We ran PET-OMAD-S (machine-learned potential) on LiTl₂InF₆ in No. 225 (+2% uniaxial strain along [001]) and found that its strain energy is 0.482 meV/atom and its uniaxial stress σ (positive in tension) is 0.505 GPa.
When mixed-valence perovskite CsAuI₃ (+1.2% biaxial strain in the (100) plane) is calculated with HSE06@PBE, the calculated band gap Eg is 1.18 eV. Experiment gives unstrained CsAuI3 (I4/mmm) a band gap of 1.06 eV (powder, optical absorption edge).
We ran DFT (PBE) on CuNi₃Ag₂Sn₂ in No. 25 and found that its ρ_calc is 9.416 g/cc, its nearest-neighbor distance averaged over all atoms is 2.643 Å, its cell parameter a is 4.149 Å, its unit cell dimension b is 4.207 Å, its lattice parameter c is 6.999 Å and its Cu-site bond length averaged over the 12 nearest neighbours is 2.759 Å.
When α-lithium aluminum oxide in No. 166 is calculated with r²SCAN+D4, the average volume per atom is 7.9 Å^3/atom. Measurements on LiAlO2 (P41212) find a volume of 10.43 Å³/atom (345 K, diffraction).
We ran DFT (PBE) on NaLaRu₂O₆ in No. 225 and found that its average volume per atom is 12.1 Å^3/atom.
When LiCu₄PAs₂ in No. 123 is calculated with DFT (PBEsol), the cell parameter a is 3.780 Å, the lattice parameter c is 10.60 Å, the ρ_calc is 4.845 g/cc and the nearest-neighbor distance averaged over all atoms is 2.360 Å.
We ran optB88-vdW on BaSnS₃ in No. 156 and found that its single-crystal elastic constant C11 is 42.39 GPa, its single-crystal elastic constant C12 is 46.84 GPa, its single-crystal elastic constant C13 is 32.84 GPa, its single-crystal elastic constant C33 is 48.66 GPa and its single-crystal elastic constant C44 is 12.78 GPa.
We ran PBE+U on NaMn₄Co₃O₁₂ in No. 204 and found that its calculated band gap on the k-point mesh, which may exceed the true gap (0 if below 0.1 eV) is 0.00 eV.
When CdMnS₂ in No. 164 is calculated with SevenNet-l3i5 (machine-learned potential) (remark: not the ground state), the isotropic shear modulus μ (Hill approximation) is 11.52 GPa, the Young's modulus (Voigt–Reuss–Hill average) is 32.79 GPa, the single-crystal elastic constant C11 is 100.9 GPa, the single-crystal elastic constant C12 is 67.28 GPa, the single-crystal elastic constant C13 is 47.69 GPa and the single-crystal elastic constant C33 is 115.1 GPa.
When Li₂TaNbO₆ in No. 146 is calculated with DFT (PBE), the average volume per atom is 10.8 Å^3/atom.
We ran DFT (PBEsol) on AlGaS3 in R32 and found that its electron effective mass m* is 0.46 m0.
When KAlSTe in No. 25 is calculated with DFT (r2SCAN), the average volume per atom is 32.2 Å^3/atom.
When HfSnS₄ in No. 65 (-2.4% biaxial strain in the (001) plane) is calculated with DFT (r2SCAN), the calculated band gap Eg is 0.00 eV.
When BiRuFe2O6 in R3 (at 5 GPa) is calculated with DFT (PBE) (remark: not the ground state), the electronic DOS in a window of about ±0.2 eV centered on the Fermi energy is 0.806 states/eV per atom, the spin polarisation near the Fermi level is -1.19 % and the largest on-site spin moment is 3.808 μB.
When Sn2Ge2SSe3 in Pm (-3% biaxial strain in the (001) plane, other dimensions held) is calculated with rev-vdW-DF2, the strain energy is 14.50 meV/atom and the average in-plane stress (σxx + σyy)/2 (tensile > 0) is -3.038 GPa.
We ran MACE-MPA-0 (machine-learned potential) on Mg₂TiGeO₆ in No. 146 (+0.8% uniaxial strain along [0001]) and found that its average volume per atom is 10.4 Å^3/atom.